Computed values

With r2SCAN+rVV10, we obtain for Al2As4Ba2Sr [P-1] a calculated largest gap near E_F of 0.522 eV and a calculated E_gap (HOMO-LUMO) of 0.522 eV.
With DFT-LDA, we obtain for an Ag_Zn center in N6Zn [P1] (1 out of 4) a calculated largest gap near E_F of 2.994 eV and a calculated E_gap (HOMO-LUMO) of 0.155 eV.
With DD-r2SCANH, we obtain for AtBaH [P4/nmm] a calculated largest gap near E_F of 4.324 eV and a calculated E_gap (HOMO-LUMO) of 4.324 eV.
With GAM, we obtain for K2AlH5 [P4/mmm] a calculated largest gap near E_F of 2.166 eV and a calculated E_gap (HOMO-LUMO) of 2.166 eV.
Calculations on a Zn_Hg center in spinel Cr2HgO4 (1 out of 4) with HSE06 hybrid DFT yield a calculated largest gap near E_F of 2.670 eV, a calculated E_gap (HOMO-LUMO) of 2.670 eV, a total spin magnetic moment of the cell of 24 μ_B and a maximum spin magnetic moment on a single atom of 2.920 μ_B.
Calculations on a neutral Ga vacancy (site 1 of 4) in In4Ga4SeTe7 [Pm] (32-atom cell) with HSE06+D3(BJ) yield a calculated largest gap near E_F of 0.783 eV and a calculated E_gap (HOMO-LUMO) of 0.000 eV.
With DFT-LDA, we obtain for a Cd_In center in ordered YSc0.5In0.5N2 [Pmm2] (1 out of 4) a calculated largest gap near E_F of 0.543 eV and a calculated E_gap (HOMO-LUMO) of 0.000 eV.
Calculations on As2S3 [Pnma] with HSE06+D3(BJ) yield a calculated largest gap near E_F of 1.801 eV and a calculated E_gap (HOMO-LUMO) of 1.801 eV. Experimentally, As2S3 (amorphous) has an optical gap of 2.34 eV (optical absorption).
Calculations on Bi substituting for Sb in Cs2SnSb2 [C2/c] (1 in 12) with r2SCAN0 yield a calculated largest gap near E_F of 2.027 eV and a calculated E_gap (HOMO-LUMO) of 2.027 eV.
With HSE06 hybrid DFT, we obtain for a neutral Sb-on-As antisite (site 4 of 4) in Ga6PAs4Sb [Pm] (24-atom cell) a calculated largest gap near E_F of 0.785 eV and a calculated E_gap (HOMO-LUMO) of 0.785 eV.
With HSE06 hybrid DFT, we obtain for a neutral Zr_Sr center in Ag2S5Sr2Zr [C2/m] (cell size N_atoms = 30) (remark: doubtful) a calculated largest gap near E_F of 0.896 eV.
Calculations on O3SrZr [Pnma] with HISS yield a calculated largest gap near E_F of 6.206 eV and a calculated E_gap (HOMO-LUMO) of 6.206 eV.
With DD-r2SCANH, we obtain for a Se_O center (site 1 of 4) in GeO4Sr2 [P2_1/c] (1 out of 16) a calculated largest gap near E_F of 6.050 eV and a calculated E_gap (HOMO-LUMO) of 6.050 eV.
Calculations on ordered In0.75Ga0.25Se [Pmm2] with B3LYP yield a calculated largest gap near E_F of 1.589 eV and a calculated E_gap (HOMO-LUMO) of 1.589 eV.
Calculations on AuCoS2 [R-3m] with HSE06 hybrid DFT yield a calculated largest gap near E_F of 1.250 eV and a calculated E_gap (HOMO-LUMO) of 1.250 eV.
Calculations on tetragonal HfO3Sr [I4/mcm] with r2SCAN meta-GGA yield a calculated largest gap near E_F of 4.700 eV and a calculated E_gap (HOMO-LUMO) of 4.700 eV. As measured, HfO3Sr (cubic perovskite, Pm-3m) has a band gap of 6.1 eV.
Calculations on a S_O center (site 5 of 6) in MgO4SnZn [Cm] (1 out of 16) with revM11 (remark: doubtful) yield a calculated largest gap near E_F of 6.949 eV.
With SCAN, we obtain for a neutral Sr vacancy (site 1 of 2) in NaSr2InBr6 [R3] (30-atom cell) a calculated largest gap near E_F of 2.350 eV and a calculated E_gap (HOMO-LUMO) of 2.350 eV.
Calculations on Al3InN3P [Pm] with HSE06 hybrid DFT yield a calculated largest gap near E_F of 0.716 eV and a calculated E_gap (HOMO-LUMO) of 0.716 eV.
With DFT-LDA, we obtain for a Ge_Al center (site 2 of 3) in ordered In0.2Ga0.2Al0.6P [P1] (1 out of 12) a calculated largest gap near E_F of 1.220 eV and a calculated E_gap (HOMO-LUMO) of 0.000 eV.
Calculations on MgCdZn4O6 [P3] with DD-PBE0 yield a calculated largest gap near E_F of 3.167 eV and a calculated E_gap (HOMO-LUMO) of 3.167 eV.
Calculations on a neutral Al_Ga center in ordered Ga0.5Al0.5BP2 [Pm] (cell size N_atoms = 64) with r2SCAN+rVV10 (remark: doubtful: the cell isn't fully relaxed) yield a calculated largest gap near E_F of 0.729 eV and a calculated E_gap (HOMO-LUMO) of 0.729 eV.
With GW (G0W0@r2SCAN), we obtain for CuScSe2 [P2/m] a calculated largest gap near E_F of 1.036 eV and a calculated E_gap (HOMO-LUMO) of 1.036 eV.
With HSE06 hybrid DFT, we obtain for CdS2SeZn2 [Cm] a calculated largest gap near E_F of 2.331 eV and a calculated E_gap (HOMO-LUMO) of 2.331 eV.
Calculations on a Sb_Se center in a sheet of ordered W0.5Mo0.5S1.5Se0.5 (1 out of 6) with HSE06 hybrid DFT (remark: doubtful: the cell isn't fully relaxed) yield a calculated largest gap near E_F of 1.900 eV and a calculated E_gap (HOMO-LUMO) of 0.000 eV.
With HSE06 hybrid DFT, we obtain for a Nd_La center in Ba2LaNbO6 [C2/m] (1 out of 4) (remark: doubtful) a calculated largest gap near E_F of 4.377 eV.
With mBJ, we obtain for O4SrTe [I4_1/a] a calculated largest gap near E_F of 4.680 eV and a calculated E_gap (HOMO-LUMO) of 4.680 eV.
Calculations on Te substituting for Se in MgAl2Se4 [I-42m] (1 in 20) with DFT (PBEsol) yield a calculated largest gap near E_F of 1.807 eV and a calculated E_gap (HOMO-LUMO) of 1.807 eV.
With HSE06 hybrid DFT, we obtain for a Ga_Mg center in chalcopyrite As2MgSi [I-42d] (1 out of 16) a calculated largest gap near E_F of 1.694 eV and a calculated E_gap (HOMO-LUMO) of 0.000 eV. Experiment gives undoped As2MgSi (I-42d) a band gap of 1.83 eV.
With TM, we obtain for an Er_Lu center in zircon-type LuO4V (1 out of 6) a calculated largest gap near E_F of 0.882 eV and a calculated E_gap (HOMO-LUMO) of 0.000 eV. Experimentally, undoped LuO4V (I41/amd) has a band gap of 3.87 eV (luminescence excitation spectra).
Calculations on a Ge_Hg center in zinc-blende HgS (1 out of 16) with r2SCANh yield a calculated largest gap near E_F of 0.738 eV and a calculated E_gap (HOMO-LUMO) of 0.738 eV. In experiments on HgS (F-43m), the optical gap is 0.54 eV (film, absorption edge from transmission and reflection).
With r2SCAN meta-GGA, we obtain for ordered Rb1.5K0.5ZnGe [Pm] a calculated largest gap near E_F of 0.657 eV and a calculated E_gap (HOMO-LUMO) of 0.657 eV.